Calculated properties

[SevenNet-0 (machine-learned potential)] Sc2InN3 (space group P-3m1, no. 164), (10-10) face, 8.4 Å film: surface energy σ = 2.17 J/m2
[MACE-MPA-0+D3(BJ) (machine-learned potential)] ZnN2H4Se (space group P21, no. 4), neutral antisite Zn on the Se sublattice (Zn_Se), 32-atom cell, from the pure elements: formation energy E_f = 3.14 eV
[revPBE+D3(BJ)] SrCu5 (space group P6/mmm), neutral Cu vacancy (6-fold site), under +3% of biaxial strain in the (0001) plane, 36-atom cell: near-Fermi-level density of states (DOS, window half-width ≈ 0.4 eV) = 0.403 states/eV per atom
[WC] BaSi2 (barium silicide), slab cut parallel to the (11-20) plane, about 10 Å thick, with Sc for the outermost Ba: work function = 4.67 eV
[PBEsol] TaW (space group Cmmm, no. 65), (100) face, 4.8 Å film: surface energy σ = 3.74 J/m2
[PBE+D3(BJ)] Al3BP4 (space group Cm, no. 8), (010) face, 7.4 Å film: EA = 3.84 eV
[PBE] vacancy-ordered double perovskite rubidium hexabromostannate(IV), (111) face, 18.4 Å film (remark: doubtful: it includes the strain energy of another functional's geometry): surface energy σ = 0.04 J/m2
[PBEsol] GaAlNP (space group P3m1, no. 156): lowest zone-centre optic mode frequency (negative when imaginary) = 72.59 1/cm
[MACE-MPA-0 (machine-learned potential)] GaBP2 (space group R3m, no. 160), neutral antisite Ga on the P sublattice (Ga_P) (next to 3 B and 1 Ga), under +1.6% of biaxial strain in the (0001) plane ({111} on the underlying cubic axes), 28-atom cell, from the pure elements: formation energy E_f = 0.50 eV
[PBE+D3(BJ)] InCu7O4 (space group C2/m, no. 12), neutral Cu monovacancy (V_Cu) (site 3 of 4), 24-atom cell, from the pure elements (remark: doubtful: it includes the strain energy of another functional's geometry): formation energy E_f = 0.55 eV
[r2SCAN] MoCoSi (space group F-43m, no. 216), (110) face, 3.9 Å film (remark: doubtful: it includes the strain energy of another functional's geometry): surface energy σ = 2.27 J/m2
[PBE] ilmenite-type lithium metatantalate (space group R-3, no. 148): cell volume per atom = 11.5 Å³ per atom; vs experiment: LiTaO3 (R3c): volume 10.56 Å³/atom (diffraction)
[PBEsol] TiTa2Al9 (space group Fmmm): computed energy band gap = 0.00 eV
[r2SCAN+SOC] white tin (elemental tin), (100) face, 17.3 Å film (remark: doubtful: it includes the strain energy of another functional's geometry): surface energy σ = 0.45 J/m2; vs experiment: Sn (I41/amd): mean surface energy 0.68 J/m² (at the melting point)
[SevenNet-l3i5 (machine-learned potential)] C (carbon) (space group Fmmm, no. 69), free-standing 2D crystal, 4 layers (remark: doubtful: it includes the strain energy of another functional's geometry): energy of cleavage = -0.11 J/m2
[PBEsol] Be2CdZnTe2Se2 (space group Cm, no. 8): isotropic shear modulus μ (Hill approximation) = 29.04 GPa, Hill-averaged Young's modulus = 74.72 GPa, ω_max(Γ) of the simulation cell = 483.6 1/cm, energy relative to the composition-weighted average of Be2CdZnTe4 and Be2CdZnSe4 in their Cm forms = 24.75 meV/atom
[PBEsol] W2Mo (space group I4/mmm, no. 139): cell volume per atom = 15.6 Å³ per atom
[r2SCAN] MgO (magnesium monoxide), slab cut parallel to the (110) plane, about 10 Å thick: EA = 2.15 eV
[PBE] Y4NiPt3Sb4 (space group P-43m, no. 215) (remark: doubtful: the gap is so narrow that the bands may be inverted): m_e* = 0.80 m_0
[r2SCAN] Sb4S3Te3 (space group C2/m, no. 12), (010) face, 8.2 Å film: EA = 4.01 eV
[MACE-MPA-0 (machine-learned potential)] Fe4Ni3 (space group C2/m, no. 12): ΔE_f = 0.02 eV/atom
[PBE+D3(BJ)] WSSe (space group P-6m2), Sb substituting for W (next to 6 Se), 1 in 12 (remark: doubtful): net spin magnetization integrated over the cell = 0.193 Bohr magnetons, maximum site-projected spin moment = 0.047 Bohr magnetons
[PBE+D3(BJ)] MoPBr (space group P63mc) (remark: doubtful): second-order elastic constant C44 = 33.55 GPa, ν_H = 0.212
[rev-vdW-DF2] MnNiTe2 (space group R3m, no. 160), free-standing 2D crystal, 3 layers: magnetic moment = 0.85 μB per atom